Task: estimate the HSE06 hybrid DFT result for TaNiCo (P6<sub>3</sub>/mmc) (keeping the TaIrCo lattice) (remark: doubtful).
Answer: lowest optical phonon at the zone centre (negative if imaginary) -668.9 cm⁻¹

Q: What does PET-OMat-S (machine-learned potential) give for silver copper sulfide (P6<sub>3</sub>/mmc) (keeping the NaCuS lattice)?
A: The lowest optical phonon at the zone centre (negative if imaginary) is -48.07 cm⁻¹.

Q: What does DFT (PBEsol) give for WAl (P4/nmm) (keeping the WSi lattice)?
A: The lowest optical phonon at the zone centre (negative if imaginary) is 178.4 cm⁻¹.

Task: estimate the DFT (PBEsol) result for defect chalcopyrite cadmium indium telluride (I-4) (at p = 3 GPa).
Answer: lowest optical phonon at the zone centre (negative if imaginary) 42.35 cm⁻¹, mean lattice thermal conductivity at 300 K 2.139 W/(m K), lattice thermal conductivity across the c axis at 300 K 2.239 W/(m K), lattice thermal conductivity along the c axis at 300 K 1.938 W/(m K) and mean lattice thermal conductivity at 300 K with a single isotope of each element 2.162 W/(m K)
When CdIn2Te4 (I-4) at ambient pressure is measured, the thermal conductivity is 1.2 W/(m K) (300 K).

Task: estimate the DFT (PBEsol) result for TiCo<sub>2</sub>Al<sub>2</sub> (I4/mmm) (at p = 4 GPa).
Answer: lowest optical phonon at the zone centre (negative if imaginary) 169.0 cm⁻¹

Q: What does r2SCAN meta-GGA give for TaNbMoP<sub>3</sub> (R3)?
A: The lowest optical phonon at the zone centre (negative if imaginary) is 168.2 cm⁻¹.

Q: What does optPBE-vdW give for ZrSSe (P2<sub>1</sub>/m) ((100) plane strained biaxially by +0.75%)?
A: The lowest optical phonon at the zone centre (negative if imaginary) is 61.30 cm⁻¹.

Q: What does HSE06 hybrid DFT give for Ba2ScO3 (Immm) (+0.75% uniaxial strain along [001])?
A: The lowest optical phonon at the zone centre (negative if imaginary) is 80.41 cm⁻¹.